When AlSb (F-43m) is measured, the thermal conductivity is 56 W/(m K) (300 K).
Task: estimate the PET-MAD-S 1.6 (machine-learned potential) result for AlSb (aluminum antimonide).
Answer: mean lattice thermal conductivity at 300 K 47.30 W/(m K) and mean lattice thermal conductivity at 300 K with a single isotope of each element 48.69 W/(m K)